According to DFT-LDA, PbIr2B2 in I4/mmm (in the Ir2GaB2 lattice) has a calculated VBM–CBM gap of 0.0 eV.
At the HSE06 hybrid DFT level, ZrIrAs in P-43m shows a calculated VBM–CBM gap of 0.0 eV.
At the SCAN+rVV10 level, TlOsBr6 in R-3m shows a calculated VBM–CBM gap of 0.8 eV.
At the r2SCAN meta-GGA level, CaScAg2Ge2 in P-3m1 shows a calculated VBM–CBM gap of 0.0 eV.
At the HSE06 hybrid DFT level, hexagonal SrNiO3 in P63/mmc shows a calculated VBM–CBM gap of 3.1 eV.
According to HSE06+D3(BJ), Hf3Se4Te2 in C2/m (at 1.5 GPa) has a calculated VBM–CBM gap of 0.3 eV.
At the HSE06 hybrid DFT level, Pb2Sn4STe5 in P3m1 (uniaxial strain ε = +3% along [11-20]) (remark: doubtful: the cells may differ in a second way, such as a distortion that only some of them made, so their differences needn't come from the stated change) shows a calculated VBM–CBM gap of 0.5 eV.
According to HSE06 hybrid DFT, Sn2SrTe3 in P-3m1 has a calculated VBM–CBM gap of 1.1 eV.
At the HSE06+D3 level, C16H10ZnN4O2 in P-1 (uniaxial strain ε = +2.4% along [100]) shows a calculated VBM–CBM gap of 3.5 eV.
At the DFT-LDA level, VNbO5 in P4/nmm (in the NbPO5 lattice) shows a calculated VBM–CBM gap of 1.6 eV.
At the r2SCAN meta-GGA level, Al2Li3La in P6/mmm (uniaxial strain ε = +0.5% along [11-20]) shows a calculated VBM–CBM gap of 0.0 eV.
According to HSE06 hybrid DFT, FeK2Se2 in Ibam has a calculated VBM–CBM gap of 1.6 eV.
At the rSCAN level, ZrHf5Sc2N8 in I4/mmm (biaxial ε∥ = -3%, (110) plane) shows a calculated VBM–CBM gap of 0.0 eV.
At the HSE06 hybrid DFT level, Sn2FeBa3O9 in P-3m1 (uniaxial strain ε = +0.8% along [11-20]) shows a calculated VBM–CBM gap of 0.0 eV.
According to HSE06 hybrid DFT, Al3Sc9N2 in P-3m1 (biaxial ε∥ = +3%, (0001) plane) has a calculated VBM–CBM gap of 0.0 eV.
As measured, MoNiO4 (P2/c) has a band gap of 1.7 eV (polycrystal, 295 K, optical reflectance edge). According to MS2, wolframite-type MoNiO4 has a calculated VBM–CBM gap of 1.1 eV.
At the r2SCAN meta-GGA level, CuGa4AlTe8 in P-42m (+3% uniaxial strain along [001], other dimensions held) shows a calculated VBM–CBM gap of 0.5 eV.
At the HSE12 level, Cu4Si in I4/m shows a calculated VBM–CBM gap of 0.0 eV.
At the HSE06 hybrid DFT level, TaLi2O3 in C2/m (atomic ordering with Immm symmetry) shows a calculated VBM–CBM gap of 0.0 eV.
According to DFT-LDA, Al5RhZr in P4/mmm ((100) biaxial strain, ε∥ = -2.4%, ε⊥ = 0) has a calculated VBM–CBM gap of 0.0 eV.
At the HSE06 hybrid DFT level, HfTaAg in P4/nmm shows a calculated VBM–CBM gap of 0.0 eV.
According to rVV10, C18H18Br2N2O2 in P-1 (at 2 GPa) has a calculated VBM–CBM gap of 3.1 eV.
According to GGA-PBEsol, ZnSnPb5S7 in R3m (remark: doubtful: this method may have relaxed the cell to another structure than the given one) has a calculated VBM–CBM gap of 0.0 eV.
According to rev-vdW-DF2, GaIn2As3 in I4/mmm has a calculated VBM–CBM gap of 0.0 eV.